PBEsol run on In2HfZrF10 (indium hafnium zirconium fluoride) (Cm) finished: ΔH_f = -3.10 eV/atom
PBE+U run on K3NaCr2F12 (potassium sodium chromium fluoride) (P-4m2) finished: ΔH_f = -2.93 eV/atom
MACE-MPA-0 (machine-learned potential) run on HfAu4Cd (C2/m) finished: ΔH_f = -0.37 eV/atom
r2SCAN run on intermetallic Cu6Al (R-3) finished: ΔH_f = -0.05 eV/atom
vdW-DF3-opt1 run on Ti2Ag (I4/mmm) finished: ΔH_f = -0.08 eV/atom [expt.: formation enthalpy -6.901 kJ/mol (powder, direct synthesis calorimetry)]
PBEsol run on intermetallic Y2NiPdSn (Imm2) finished: ΔH_f = -0.78 eV/atom
PET-OMat-S (machine-learned potential) run on GaSe (Fm-3m) finished: ΔH_f = -0.37 eV/atom [expt.: GaSe (phase not stated): formation enthalpy -158.99 kJ/mol (298 K)]
rev-vdW-DF2 run on NbMo2Te6 (niobium molybdenum telluride) (C2/m) (remark: doubtful: it includes the strain energy of another functional's geometry) finished: ΔH_f = -0.25 eV/atom
r2SCAN+D3(BJ) run on ZrSHCl (R3m) finished: ΔH_f = -1.61 eV/atom
LDA run on intermetallic SrTiIrGa (F-43m) (remark: doubtful: it includes the strain energy of another functional's geometry) finished: ΔH_f = -0.15 eV/atom
PBEsol run on Ba3SrFe2O9 (barium strontium iron oxide) (P-3m1) finished: ΔH_f = -2.17 eV/atom
r2SCAN run on intermetallic NaYZn2Ga2 (P-3m1) finished: ΔH_f = -0.39 eV/atom
PBEsol run on CeAsSb (P4/nmm) finished: ΔH_f = -0.94 eV/atom
optB88-vdW run on MnSnSb2O8 (Cmmm) (remark: not the ground state; doubtful: it includes the strain energy of another functional's geometry) finished: ΔH_f = -1.55 eV/atom
r2SCAN run on Zn7S2Se2Te3 (R3m) finished: ΔH_f = -0.71 eV/atom
OFR2 run on TaNb6WC4 (tantalum niobium tungsten carbide) (P3m1) (remark: doubtful: it includes the strain energy of another functional's geometry) finished: ΔH_f = -0.55 eV/atom
BLYP run on Sc4CSeS2 (Imma), Imma ordering, 62% unlike pairs (remark: doubtful: it includes the strain energy of another functional's geometry) finished: ΔH_f = -1.64 eV/atom
PET-OMat-S (machine-learned potential) run on Cd2Be5S7 (R3m) finished: ΔH_f = -0.83 eV/atom
TM run on intermetallic Ni2Cu7Sn3 (P3m1) (remark: doubtful: it includes the strain energy of another functional's geometry) finished: ΔH_f = -0.10 eV/atom
rev-vdW-DF2 run on HfTiS2Se2 (P-3m1) finished: ΔH_f = -1.37 eV/atom
MACE-MPA-0 (machine-learned potential) run on Ta3CoPd2Ge3 (Amm2) finished: ΔH_f = -0.35 eV/atom
r2SCAN run on intermetallic Ni2Al (I4/mcm) finished: ΔH_f = -0.20 eV/atom
r2SCAN run on Ni5CuSb2 (nickel copper antimonide) (R-3m), R-3m ordering, 50% unlike pairs finished: ΔH_f = 0.05 eV/atom
PBEsol run on intermetallic Fe13Co2 (C2/m) finished: ΔH_f = 0.00 eV/atom
LDA run on C3Cl3N3 (C2/c) (remark: doubtful: it includes the strain energy of another functional's geometry) finished: ΔH_f = -0.19 eV/atom
PBEsol run on intermetallic Sc4PtAg2Ga (R-3m) finished: ΔH_f = -0.65 eV/atom
vdW-DF run on LiRuO3 (lithium ruthenium oxide) (R-3) (remark: doubtful: it includes the strain energy of another functional's geometry) finished: ΔH_f = -1.46 eV/atom
SCAN run on CrB2 (R-3m) (remark: doubtful: it includes the strain energy of another functional's geometry) finished: ΔH_f = -0.37 eV/atom [expt.: CrB2 (P6/mmm): formation enthalpy -119 kJ/mol (at 298 K, by solute-solvent drop calorimetry)]
PET-OMat-S (machine-learned potential) run on intermetallic Ca4NiPd3Zn2 (C2) finished: ΔH_f = -0.58 eV/atom
r2SCAN+D3(BJ) run on Bi4Sb2Se3 (P-3m1) finished: ΔH_f = -0.18 eV/atom
MACE-MPA-0 (machine-learned potential) run on Ni2Co4Pd (R3m) finished: ΔH_f = 0.07 eV/atom
SCAN run on Hg2PbS3 (mercury lead sulfide) (P-3m1) (remark: doubtful: it includes the strain energy of another functional's geometry) finished: ΔH_f = -0.20 eV/atom